DFT results

ZrHfF₈ in C2 by r²SCAN => volume 12.2 Å³ per atom
Mo7Tc2Pb in P4/nmm by GGA-PBEsol => density 10.94 g/cm³, energy above competing phases 68 meV/atom, states at Fermi level 0.61 per eV per atom
Cs3Bi2Ta3O12 in C2/m by r²SCAN => calculated least direct gap 3.46 eV
Rh₃W(0001) surface in P6₃/mmc by r²SCAN => surface energy 2.60 J/m²
AgInTeS in I212121 by HSE => calculated band gap 1.20 eV
hexagonal yttrium disilicide by r²SCAN => volume 19.1 Å³ per atom [experimental value: volume = 17.71 Å³/atom (diffraction)]
T′-Pr2CuO4 in I4/mmm by r2SCAN+U+rVV10 (remark: 4f levels left out) => calculated band gap 0.77 eV
AgYSe₂ in P4̄2₁m by r²SCAN => bulk modulus 59 GPa